Computed values

At the PET-OMat-S (machine-learned potential) level, the (110) NbCuAl surface (I4mm) (4.1 Å slab) shows an E_surf of 1.69 J/m2.
At the DFT-LDA level, substitutional Zn on the Sc site (ZnSc) in AlB2-type ScB2 (1/8 substitution) shows an electronic DOS in a window of about ±0.4 eV centered on the Fermi energy of 0.273 states/eV per atom.
According to r²SCAN, substitutional Ga on the Au site (Ga_{Au}) in V4AuC3 (P63/mmc) (doped with 25% gallium) has a cell parameter a of 2.918 Å, a lattice parameter c of 22.91 Å, a mean dopant-site bond length (CN = 12) of 2.810 Å and a change in cell volume per atom of -0.733 %.
According to r²SCAN+SOC, substitutional Te on the P site (TeP) in Ca5SbP2 (Fmmm) (1/8 substitution) (remark: doubtful: it includes the strain energy of another functional's geometry) has a ΔE_sub of 0.02 eV.
At the optB88-vdW level, ScRh2Si (I4/mmm) shows an electronic DOS in a window of about ±0.2 eV centered on the Fermi energy of 0.297 states/eV per atom and an avg. Fermi velocity vF of 6.253 10⁵ m/s.
According to DFT-LDA, α-PbO2-type GeO2 has an atomic volume of 9.1 A^3/atom. Experiment gives GeO2 (P42/mnm) a volume of 9.23 Å³/atom (diffraction).
According to DFT-LDA, a neutral Ir interstitial (Ir_{i}) in BaIrRhB2 (I-4m2) (25 atoms/cell) has an electronic DOS in a window of about ±0.4 eV centered on the Fermi energy of 0.268 states/eV per atom.
At the HSE level, a neutral B vacancy (VB) (site 2 of 2) in Ga2BP3 (P3m1) (48 atoms/cell) (remark: doubtful) shows a calculated maximum gap around the Fermi energy of 0.279 eV and a net magnetic moment of the simulation cell (spin only) of 1 Bohr magnetons.